Calculated properties

DFT (PBEsol) gives Zn3SeTe2 (No. 44) (remark: without LO-TO splitting) a highest optical phonon frequency at Γ of 215 cm⁻¹. MACE-MPA-0 (machine-learned potential) predicts that AuZn (No. 166) has a ΔHf of -0.1 eV per atom. As measured, AuZn (Pm-3m) has a formation enthalpy of -46.1 kJ/mol (298 K). DFT (PBEsol) predicts that Ru (under an applied pressure of 6 GPa) has a unit-cell parameter a of 2.672 angstrom, a c-axis length of 4.231 angstrom, a calculated density of 12.83 g/cc and a mean nearest-neighbor separation of 2.618 angstrom. Experimentally, Ru (hexagonal, P63/mmc) at ambient pressure has a = 2.706 Å (293 K) and a density of 12.4 g/cm³. DFT (PBEsol) gives ZrNbCN (No. 123) a compression modulus of 290 GPa. DFT-LDA predicts that TiNbAl6 (No. 12) (-2% (100) biaxial strain) has a unit-cell parameter a of 9.362 angstrom, a cell parameter along the b axis of 3.710 angstrom, a c-axis length of 7.427 angstrom, a calculated density of 4.246 g/cc, a mean nearest-neighbor separation of 2.618 angstrom and a minimum distance from Ti to its nearest neighbors of 2.605 angstrom. PBE+D3(BJ) predicts that rock-salt SnSb (Fm-3m) has a mean atomic volume of 28 Å³/atom. In experiments on SnSb (Fm-3m), the volume is 28.79 Å³/atom (diffraction). WC predicts that Ta3Nb4N7 (I4/mmm) (I4/mmm order with 19% unlike pairs) has a density of states N(E) averaged over approximately EF ± 0.4 eV of 0.457 states/eV per atom. r2SCAN meta-GGA gives K2Au3 (No. 71) (+2.4% (001) biaxial strain) a mean atomic volume of 28 Å³/atom. Experimentally, unstrained K2Au3 (Immm) has a volume of 27.04 Å³/atom (diffraction).